Computed values

Compound & Space group & System & Theory & Remark & Result & measured \\
\hline
MgPbS2 & P-4m2 & on the lattice of MgHgS2 & HSE06@PBE & - & calculated E$_g$ 0.61 eV & - \\
indium gallium arsenide InGaAs$_2$ & No. 59 & - & PBE & - & average DOS within approximately ±0.2 eV of the Fermi level 0.551 states/eV per atom & - \\
AlB$_3$N$_2$As$_2$ & No. 160 & - & PET-OMat-S (machine-learned potential) & - & mean atomic volume 11.2 A^3/atom & - \\
Cr2VWMn4 & R-3m & +1.5% biaxial strain in the (0001) plane & PBEsol & - & average DOS within approximately ±0.2 eV of the Fermi level 1.361 states/eV per atom; elastic strain energy 6.328 meV atom⁻¹; mean in-plane stress σ$_∥$ (positive = tensile) 5.937 GPa & - \\
ZrSi$_2$N$_4$ & No. 9 & - & PET-OMAD-S (machine-learned potential) & - & mean atomic volume 10.7 A^3/atom & - \\
MgAgAs-type SnAuSc & - & - & PBEsol & - & Poisson's ratio ν$_H$ in the Hill approximation 0.301; polycrystalline longitudinal sound velocity 4.209 km s⁻¹; isotropic aggregate V$_S$ 2.246 km s⁻¹; elastic-constant Debye temperature T$_D$ 265.9 K & - \\
hafnium zirconium niobium oxide HfZrNb$_2$O$_8$ & No. 25 & - & PBE & doubtful & average DOS within approximately ±0.4 eV of the Fermi level 0.611 states/eV per atom & - \\
InScSe3 & P63/mmc & - & PBEsol & - & elastic modulus C$_{44}$ 21.86 GPa; Poisson's ratio ν$_H$ in the Hill approximation 0.394 & - \\
δ2-MoN & - & +1.5% biaxial strain in the (0001) plane & PBE & - & relative change in the (0001) interplanar spacing -0.829 % & - \\
Fe$_4$STe$_3$ & No. 99 & - & r²SCAN & doubtful: it includes the strain energy of another functional's geometry & enthalpy of formation -0.03 eV/atom & - \\
cubic RbPbI3 & Pm-3m & - & PBE & - & orientationally averaged effective hole mass (harmonic average) 0.106 m_e; Hill shear modulus 6.68 GPa; isotropic Young's modulus in the Voigt–Reuss–Hill (VRH) scheme 17.48 GPa; elastic modulus C$_{11}$ 35.57 GPa; elastic modulus C$_{12}$ 5.05 GPa & - \\
HfO2 & Pca21 & - & PBEsol & - & Hill shear modulus 118.8 GPa; isotropic Young's modulus in the Voigt–Reuss–Hill (VRH) scheme 304.2 GPa; Poisson's ratio ν$_H$ in the Hill approximation 0.280; polycrystalline longitudinal sound velocity 6.029 km s⁻¹; isotropic aggregate V$_S$ 3.332 km s⁻¹ & HfO2 (P21/c): shear modulus 109.2 GPa (powder, sonic resonance at room temperature), Young's modulus 283.6 GPa (powder, sonic resonance at room temperature); HfO2 (phase not stated): Poisson's ratio 0.25 (bulk value) \\
orthorhombic ZnGeN$_2$ & - & +1.5% shear strain between [001] and [010] & PBE & - & orientationally averaged effective hole mass (harmonic average) 0.503 m_e & - \\
TiCdPAs & No. 160 & +2% biaxial strain in the (0001) plane & PBEsol & - & relative change in the (0001) interplanar spacing -3.111 % & - \\
SnSiO$_4$ & No. 65 & +0.5% biaxial strain in the (010) plane & PBEsol & - & mean atomic volume 10.0 A^3/atom & - \\
Sn4Si4C5Ge3 & Pm & -2.25% biaxial strain in the (100) plane & PBEsol & - & average DOS within approximately ±0.4 eV of the Fermi level 0.163 states/eV per atom; mean in-plane stress σ$_∥$ (positive = tensile) -5.412 GPa & - \\